Computed values

- CaZn$_4$Si$_3$ (P4/mmm): DFT (LDA) bulk modulus 87 GPa
- gallium(III) oxide (P6$_3$/mmc), Ge substituting for Ga (6-fold site), 1 in 16: DFT-HSE06 theoretical largest energy gap near the Fermi level 3.384 eV, theoretical HOMO-LUMO energy gap ΔE$_{HL}$ 0.000 eV; vs experiment: undoped Ga2O3 (C2/m): band gap 4.8 eV
- wurtzite boron phosphide, Cr substituting for B, 1 in 36: r2SCAN+rVV10 energy of substitution 3.9 eV
- Ti$_3$MnRh$_2$ (P4/mmm), neutral Ti on the Mn site, 24-atom cell: r2SCAN+rVV10 average DOS within approximately ±0.4 eV of the Fermi level 0.772 states/eV per atom
- Bi$_2$Sb$_2$S$_3$Se$_3$, Si substituting for Sb (6-fold site) in a sheet, 1 in 12: DFT-PBEsol maximum site-projected spin moment 0.039 μB
- Hf$_2$NbTe$_6$ (C2/m): HISS average DOS within approximately ±0.2 eV of the Fermi level 0.370 states/eV per atom
- Ca$_9$Sn$_3$O$_2$ (P-3m1), neutral vacant Sn site (site 2 of 2), 28-atom cell, from the pure elements: DFT-HSE06 (remark: doubtful: it includes the strain energy of another functional's geometry) energy of formation 4.3 eV
- TiRu$_6$Al$_5$ (I4/mmm), neutral Al on the Ru site (next to 6 Al and 2 Ti), 24-atom cell: DFT-r2SCAN mean radial displacement of the defect's first coordination shell (positive outward) 0.107 Å, largest host-atom relaxation distance 0.176 Å
- MoSSe (Pmma), sheet, 2 layers: HSEsol theoretical E$_{gap}$ 1.8 eV; vs experiment: MoSSe (P3m1): band gap 1.96 eV (film, 1 layer, 13 K, scanning tunnelling spectroscopy)
- RbAu$_3$Sn (R3m): revTPSS average DOS within approximately ±0.4 eV of the Fermi level 0.201 states/eV per atom
- La$_3$CSb (Pm-3m), Sr substituting for La, 1 in 24: DFT-HSE06 energy of substitution 0.5 eV
- Cu2Te2O5Cl2 (P-4), S substituting for Cl, 1 in 8: r2SCAN+D4 (remark: not the ground state) net μ$_{spin}$ per cell 7 μB, maximum site-projected spin moment 0.661 μB
- In$_5$Ga$_3$P$_6$As$_2$ (Pm), neutral vacant P site (site 5 of 6), 32-atom cell, from the pure elements: r2SCAN+D3(BJ) (remark: doubtful) energy of formation 2.7 eV
- Nb$_5$Se$_4$ (I4/m), Fe substituting for Nb (7-fold site), 1 in 15: DFT-r2SCAN average DOS within approximately ±0.4 eV of the Fermi level 0.500 states/eV per atom, spin polarization near the Fermi level -9.23 %, net μ$_{spin}$ per cell 3.295 μB, maximum site-projected spin moment 2.976 μB
- MgCuSnS$_4$ (Imma), neutral vacant S site (next to 1 Cu, 2 Mg and 1 Sn), 28-atom cell, from the pure elements: DFT-r2SCAN energy of formation 0.2 eV
- Hf$_3$ZrTi$_2$Ni$_2$ (I4mm): DFT-r2SCAN average DOS within approximately ±0.4 eV of the Fermi level 1.055 states/eV per atom, energy relative to the composition-weighted average of Hf$_2$TiNi and Zr$_2$TiNi in their P4/mmm forms 0.069 meV atom⁻¹
- Ta$_3$MoAs$_3$P (Cm), neutral vacant Ta site (site 3 of 3), 24-atom cell: DFT-r2SCAN mean radial displacement of the defect's first coordination shell (positive outward) -0.062 Å, largest host-atom relaxation distance 0.117 Å
- molybdenum pentafluoride (C2/c), neutral vacant F site (site 2 of 3), 36-atom cell: rVV10 net μ$_{spin}$ per cell 7 μB, maximum site-projected spin moment 0.990 μB
- Ru$_2$BiO$_6$(11-20) slab (P-31m), 7.8 Å film: DFT-PBEsol E$_{surf}$ 1.2 J/m^2
- TaIrAl (P-62m), neutral Ir on the Al site, 27-atom cell: DFT-r2SCAN mean radial displacement of the defect's first coordination shell (positive outward) -0.011 Å, largest host-atom relaxation distance 0.154 Å
- K2MnI5 (I4mm): DFT-r2SCAN net magnetization 0.5 μ_B/atom
- CdHgTe2 (I-42d), Pb substituting for Cd, 1 in 8: DFT-PBEsol (remark: doubtful) energy of substitution 0.7 eV
- BaSr$_2$Fe$_2$Si$_4$O$_{14}$ (C2): DFT-PBEsol maximum site-projected spin moment 3.877 μB
- W$_3$SeS (Cmcm): optB88-vdW average DOS within approximately ±0.4 eV of the Fermi level 0.731 states/eV per atom
- Mg$_6$Sn$_5$Bi(001) slab (Immm), 21.7 Å film: DFT (LDA) E$_{vac}$ − E$_F$ 4.1 eV
- HfSn2Se6 (R-3), sheet, 1 layer: HISS theoretical lowest direct band-gap energy E$_{dir}$ 1.726 eV
- Pb$_2$Sn$_4$ZnHgSe$_8$ (C2/m): DFT-HSE06 (remark: doubtful: it includes the strain energy of another functional's geometry) energy relative to the composition-weighted average of PbSn$_2$HgSe$_4$ and PbSn$_2$ZnSe$_4$ in their P2/m forms 1.637 meV atom⁻¹
- PdNi7 (R-3m), (11-20) surface, 5.0 Å film: DFT-PBEsol net magnetization 0.7 μ_B/atom
- M'-yttrium tantalate (P2/c), Rh substituting for Y, 1 in 4: DFT-HSE06 lattice parameter along the a axis 4.968 Å, cell length b 5.687 Å, lattice parameter c 5.221 Å, doped-site bond distance d$_{avg}$, averaged over the 8 nearest neighbours 2.358 Å, relative change in mean atomic volume 0.127 %
- bismuth selenoiodide (Pnma), Br substituting for I, 1 in 8: DFT (LDA) (remark: doubtful: it includes the strain energy of another functional's geometry) energy of substitution -0.3 eV
- NdN (Fm-3m): LDA+U average DOS within approximately ±0.2 eV of the Fermi level 0.070 states/eV per atom, spin polarization near the Fermi level 20.19 %, maximum site-projected spin moment 2.862 μB; vs experiment: ordered moment 2.69 μB (for Nd, by neutron diffraction, on a powder)
- MoNiCu (P-6m2): DFT-r2SCAN average DOS within approximately ±0.4 eV of the Fermi level 0.447 states/eV per atom